Within hybrid DFT (HSE06), the (010) CsClF2 surface in Pnnm, orthorhombic (film thickness 7.6 Å) is found to have a conduction band minimum below the vacuum level of 2.04 eV.
A nanosheet of Sb6Se2Te7 in Cm, monoclinic (thickness of 2 layers) was studied in DFT (LDA) (remark: doubtful), where its conduction band minimum below the vacuum level equals 4.38 eV.
the (100) CuCeOTe surface in P4/nmm, tetragonal (film thickness 8.1 Å) was studied in TASK, where its conduction band minimum below the vacuum level equals 1.67 eV.
the (100) ordered Mg0.4Cd0.2Zn0.4S surface in I-4m2, tetragonal (film thickness 3.9 Å) was studied in AM05, where its conduction band minimum below the vacuum level equals 2.87 eV.
the (001) InKGe2O6 surface in C2/c, monoclinic (film thickness 8.2 Å) was studied in DFT (LDA), where its conduction band minimum below the vacuum level equals 5.19 eV.
the (11-20) SnPbTe2 surface in R3m, rhombohedral (film thickness 6.6 Å) was studied in vdW-DF2, where its conduction band minimum below the vacuum level equals 4.22 eV.
The (001) surface of Li3Ba2TaN4 in C2/c (19.2 Å film) was studied in BEEF-vdW, where its conduction band minimum below the vacuum level equals 2.00 eV.
A Ge_P center in a sheet of CaPS3 (1 in every 6 substituted) was studied in hybrid DFT (HSE06) (remark: doubtful: the cell's symmetry or starting geometry may have kept it from a lower structure), where its conduction band minimum below the vacuum level equals 6.16 eV.
Within hybrid DFT (HSE06), the (001) scandium chromite surface in Pnma, orthorhombic (film thickness 5.0 Å) (remark: not the ground state) is found to have a conduction band minimum below the vacuum level of 3.05 eV.
Within hybrid DFT (HSE06), the (100) surface of K2CaSn2S4 in C2/m (19.5 Å film) is found to have a conduction band minimum below the vacuum level of 2.68 eV.
A nanosheet of ordered Sb2Se1.5Te1.5 was studied in DFT-PBEsol (remark: doubtful), where its conduction band minimum below the vacuum level equals 4.59 eV.
the (100) In3PAs2 surface in Imm2, orthorhombic (film thickness 8.5 Å) was studied in vdW-DF-C09, where its conduction band minimum below the vacuum level equals 3.98 eV.
A sheet of MoTe2 in P-6m2 (2 layers) was studied in r2SCAN+rVV10, where its conduction band minimum below the vacuum level equals 3.94 eV. Measurements on MoTe2 (P63/mmc) find an electron affinity of 4.14 eV (film, 5.6 nm, UPS valence edge combined with the Tauc gap).
the (100) Ga2MgGeN4 surface in I-42m, tetragonal (film thickness 9.2 Å) was studied in hybrid DFT (HSE06), where its conduction band minimum below the vacuum level equals 5.67 eV.
The (11-20) surface of AgGaTe2 in R3m (8.9 Å film) was studied in rMS-RPBEl, where its conduction band minimum below the vacuum level equals 4.16 eV.
Within DFT (r2SCAN), the (110) chalcopyrite copper gallium diselenide surface in I-42d, tetragonal (film thickness 5.9 Å) is found to have a conduction band minimum below the vacuum level of 4.62 eV. When CuGaSe2 (I-42d) is measured, the electron affinity is 4 eV.
Within OFR2, the (100) CuScOS surface in P4/nmm, tetragonal (film thickness 14.4 Å) (remark: doubtful: the cells may differ in a second way, such as a distortion that only some of them made, so their differences needn't come from the stated change) is found to have a conduction band minimum below the vacuum level of 2.36 eV.
the (100) NaCsPo surface in P4/nmm, tetragonal (film thickness 10.7 Å) was studied in DFT (r2SCAN), where its conduction band minimum below the vacuum level equals 1.75 eV.
Within mTASK, a nanosheet of CrCu2S4 in P-42m, tetragonal (thickness of 2 layers) is found to have a conduction band minimum below the vacuum level of 5.00 eV.
Within r2SCAN+D3(BJ)-ATM, the (11-20) ordered Cd0.25Zn0.75Se0.5Te0.5 surface in P3m1, trigonal (film thickness 8.4 Å) is found to have a conduction band minimum below the vacuum level of 3.53 eV.
Within HISS, the (11-20) InZnAsSe surface in R3m, rhombohedral (film thickness 16.7 Å) is found to have a conduction band minimum below the vacuum level of 3.96 eV.
Within hybrid DFT (HSE06), the (100) ordered Ga0.4Al0.6P0.6Sb0.4 surface in Imm2, orthorhombic (film thickness 8.1 Å) is found to have a conduction band minimum below the vacuum level of 3.94 eV.
Within HSEsol, a (100)-oriented film of CaRbSb (approximately 11 Å thick, with Mg on the outermost Ca sites) is found to have a conduction band minimum below the vacuum level of 2.61 eV.
the (100) AgKSe surface in P4/nmm, tetragonal (film thickness 17.8 Å) was studied in HSEsol, where its conduction band minimum below the vacuum level equals 2.87 eV.